First-principles data

compound  symmetry  system  theory  remark  result  experiment
tetragonal Pb<sub>2</sub>SnMg<sub>2</sub>Se<sub>5</sub>  #107  -  r²SCAN  -  m<sub>h</sub>* (harmonic average over directions) 0.228 mₑ  -
N2S3O  Cc  -  HSEsol  -  calculated min. direct gap 3.167 eV  -
monoclinic Cu<sub>2</sub>CdGeS<sub>3</sub>Se  #8  -  PET-OMat-S (machine-learned potential)  without LO-TO splitting  highest Γ-point phonon frequency 340 1/cm  -
V3Ru2  C2/m  -  r2SCAN+rVV10  -  formation energy from the elements -0.31 eV atom⁻¹  -
hexagonal ScTiCu  #189  -  BEEF-vdW  doubtful: it includes the strain energy of another functional's geometry  formation energy from the elements -0.03 eV atom⁻¹  -
L12 TiPd3  Pm-3m  -  HSE12s  -  average DOS within approximately ±0.2 eV of the Fermi level 0.240 states/eV per atom; Fermi velocity averaged over the Fermi surface 5.681 10⁵ m/s  -
orthorhombic carbon dioxide  #60  -  HSE06+D3  doubtful: two programs disagree under rVV10  lattice constant a 4.863 Å; b lattice parameter 6.433 Å  -
orthorhombic Mo<sub>2</sub>AsP  #25  -  r²SCAN  -  lattice constant a 3.248 Å; b lattice parameter 3.293 Å; cell parameter along the c axis 17.18 Å; mass per unit volume 8.075 g/cm3; nearest-neighbor distance averaged over all atoms 2.490 Å  -
orthorhombic Ca<sub>2</sub>BiInS<sub>5</sub>  #36  P = 4 GPa  HSE06  -  lattice constant a 3.895 Å; b lattice parameter 16.94 Å; cell parameter along the c axis 11.98 Å; mass per unit volume 4.742 g/cm3; nearest-neighbor distance averaged over all atoms 2.602 Å; minimum distance from S to its nearest neighbors 2.371 Å  -
In5Ga2P6As  R3m  -  PBEsol  -  lattice constant a 4.088 Å; cell parameter along the c axis 70.39 Å; mass per unit volume 4.764 g/cm3; nearest-neighbor distance averaged over all atoms 2.479 Å  -
V4CoSe8  C2/m  on the lattice of Ti4CoSe8  PBEsol  -  net magnetization 0.20 μ_B/atom  -
triclinic C<sub>14</sub>H<sub>12</sub>N<sub>2</sub>O<sub>4</sub>  #2  (001)-plane biaxial strain: +0.8%  DD-RSH-CAM  -  calculated bandgap energy 5.82 eV  -
tetragonal Ti<sub>5</sub>Mo<sub>4</sub>Ni  #123  -  HSE06  -  cell volume per atom 15.1 Å^3/atom  -
monoclinic CrTa<sub>4</sub>NbC<sub>6</sub>  #10  -  HSE06  -  formation energy from the elements -0.58 eV atom⁻¹  -
cubic MgCu<sub>4</sub>In  #216  -  r²SCAN  -  cell volume per atom 14.2 Å^3/atom  -
NiAs-type barium oxide  #194  (11-20)-plane biaxial strain: -0.8%  r²SCAN  -  cell volume per atom 20.3 Å^3/atom  -
trigonal Hf<sub>4</sub>S<sub>4</sub>Se<sub>3</sub>Te  #156  -  LDA  -  formation energy from the elements -1.45 eV atom⁻¹  -
trigonal In<sub>5</sub>BP<sub>3</sub>Sb<sub>3</sub>  #156  -  MACE-MPA-0 (machine-learned potential)  -  formation energy from the elements 0.13 eV atom⁻¹  -
tetragonal Hf<sub>4</sub>Pt<sub>4</sub>AlInSb<sub>2</sub>  #82  -  r2SCAN+rVV10  -  formation energy from the elements -1.08 eV atom⁻¹  -
tetragonal PuIr<sub>2</sub>Si<sub>2</sub>  #129  +1.5% axial strain in the [110] direction  r²SCAN  not the ground state  average DOS within approximately ±0.2 eV of the Fermi level 0.735 states/eV per atom; spin polarization ratio near the Fermi energy 34.64 %; largest on-site spin moment 4.834 Bohr magnetons; elastic strain energy 2.298 meV/atom; axial stress under uniaxial loading (tensile positive) 2.765 GPa  -
Mg2Cd2S3Te  R3m  -  MACE-MPA-0+D3(BJ) (machine-learned potential)  without LO-TO splitting  highest Γ-point phonon frequency 349 1/cm  -
monoclinic Ti<sub>4</sub>AsSb<sub>2</sub>Bi  #10  -  MACE-MPA-0 (machine-learned potential)  -  lowest zone-center optical phonon frequency (negative if imaginary) -56.05 1/cm  -
tetragonal Mn<sub>5</sub>Ge<sub>3</sub>  #140  -  PBEsol  -  average DOS within approximately ±0.4 eV of the Fermi level 1.054 states/eV per atom; spin polarization ratio near the Fermi energy 18.72 %; largest on-site spin moment 2.138 Bohr magnetons  Mn5Ge3 (hexagonal D8_8 Mn5Si3-type, P63/mcm): ordered moment 2.6 μB (for Mn, magnetometry)
tetragonal Sc<sub>4</sub>BSb<sub>2</sub>  #139  (100)-plane biaxial strain: -1%  N12  -  average DOS within approximately ±0.2 eV of the Fermi level 0.680 states/eV per atom; elastic strain energy 2.991 meV/atom; mean in-plane stress (negative in compression) -2.208 GPa  -
monoclinic Mo<sub>4</sub>Rh<sub>8</sub>Co<sub>3</sub>Ru  #8  -  MACE-MPA-0 (machine-learned potential)  -  cell volume per atom 13.8 Å^3/atom  -
orthorhombic MnPbSb<sub>2</sub>O<sub>8</sub>  #65  -  PBEsol  -  cell volume per atom 12.6 Å^3/atom  -
tetragonal La<sub>2</sub>MoO<sub>6</sub>  #121  P = 3 GPa  PET-OMAD-S (machine-learned potential)  -  cell volume per atom 16.3 Å^3/atom  La2MoO6 (I-42m) at ambient pressure: volume 14.85 Å³/atom (diffraction)
monoclinic Mg<sub>2</sub>MnCdSeTe<sub>3</sub>  #6  -  EV93  not the ground state  net magnetization 0.63 μ_B/atom  -
tetragonal CaLiGa<sub>3</sub>  #119  -  PET-OMAD-S (machine-learned potential)  -  cell volume per atom 18.9 Å^3/atom  -
tetragonal TiCoIrPt  #93  -  r²SCAN  -  cell volume per atom 14.4 Å^3/atom  -
monoclinic Ag<sub>2</sub>CdS<sub>2</sub>  #14  -  HSE06  -  calculated min. direct gap 1.185 eV  -
triclinic Mg<sub>4</sub>TiSnO<sub>8</sub>  #2  (001)-plane biaxial strain: -1%  r²SCAN  -  elastic strain energy 2.323 meV/atom; mean in-plane stress (negative in compression) -2.832 GPa  -